DFT results

Calculations on Sr2ZrRuO6 in C2/m (+1% uniaxial strain along [100]) with DFT-PBE yield a net moment of 0.20 μB per atom.

Experiment gives Co (P63/mmc) a saturation moment per atom of 1.72 μB (single crystal, Magnetization curves down to 2.4 K). With DFT-r2SCAN, we obtain for Co in P4132 a net moment of 1.78 μB per atom.

Calculations on monoclinic Ba3 Mg1 O6 V1 in C2/c, #15 with PBE+U yield a net moment of 0.00 μB per atom.

Calculations on monoclinic F12 Fe3 Mg1 Rb2 in C2/m, #12 with DFT-r2SCAN yield a net moment of 0.24 μB per atom.

Calculations on tetragonal O4 Ti1 V1 in P-421m, #113 with PBE+U yield a net moment of 0.17 μB per atom.

With DFT (LDA), we obtain for orthorhombic Co1 Cu3 Ni2 in Pmmm, #47 (uniaxial strain ∥ [010]: -3%) a net moment of 0.43 μB per atom.

Calculations on rhombohedral Al1 O3 V1 in R3c, #161 (magnetic ordering: ferromagnetic) with DFT-PBEsol yield a net moment of 0.40 μB per atom.

With DFT-PBE, we obtain for VNiSi in F-43m a net moment of 0.31 μB per atom.

Calculations on monoclinic K2 Mn2 O19 Ti7 in C2/m, #12 with DFT-r2SCAN yield a net moment of 0.00 μB per atom.

With DFT-PBE, we obtain for cubic Hf3 Ni3 Sb4 in I-43d, #220 a net moment of 0.00 μB per atom.

With DFT (LDA), we obtain for orthorhombic Cr1 Cs2 S2 in Ibam, #72 a net moment of 0.80 μB per atom.

Calculations on CrTiCN in Cm (+2.4% shear strain between [001] and [010]) with DFT-PBE yield a net moment of 0.00 μB per atom.

Calculations on SmCuGa3 in I-4m2 with DFT-r2SCAN yield a net moment of 1.15 μB per atom.

Calculations on hexagonal Mn1 Mo1 N2 in P-6m2, #187 (at the lattice parameters of WMoN2) with DFT-PBEsol yield a net moment of 0.88 μB per atom.

Calculations on orthorhombic Nb1 O4 V1 in Cmmm, #65 ([100] axis strained by -3.6%, remaining dimensions unchanged) with DFT-PBEsol yield a net moment of 0.30 μB per atom.

With DFT-r2SCAN, we obtain for orthorhombic F7 Mn1 Rb1 Zr1 in Cmcm, #63 a net moment of 0.50 μB per atom.

Calculations on rhombohedral Co2 Cu1 Ni2 in R3m, #160 (ε_biax = -0.75% in the (0001) plane) with DFT-PBE yield a net moment of 0.85 μB per atom.

Calculations on tetragonal Cd2 Cr1 O4 in I4/mmm, #139 with DFT-r2SCAN yield a net moment of 0.29 μB per atom.

Calculations on orthorhombic F10 K1 Mn2 Rb1 in Pmc21, #26 with DFT-r2SCAN yield a net moment of 0.43 μB per atom.

With PBE+D3(BJ), we obtain for trigonal Nb1 Re1 S8 W2 in P3m1, #156 a net moment of 0.03 μB per atom.

As measured, Ni (Fm-3m) has a saturation moment per atom of 0.62 μB (fcc). With SCAN, we obtain for fcc Ni a net moment of 0.79 μB per atom.

With DFT-PBE, we obtain for cubic Al2 Co1 Pt1 in Fm-3m, #225 a net moment of 0.27 μB per atom.

Calculations on TiSn in P63mc with DFT-PBE yield a net moment of 0.42 μB per atom.

Calculations on trigonal Mn1 O2 Zn1 in P3m1, #156 ((10-10)-layered antiferromagnetic order) with DFT-PBEsol yield a net moment of 0.00 μB per atom.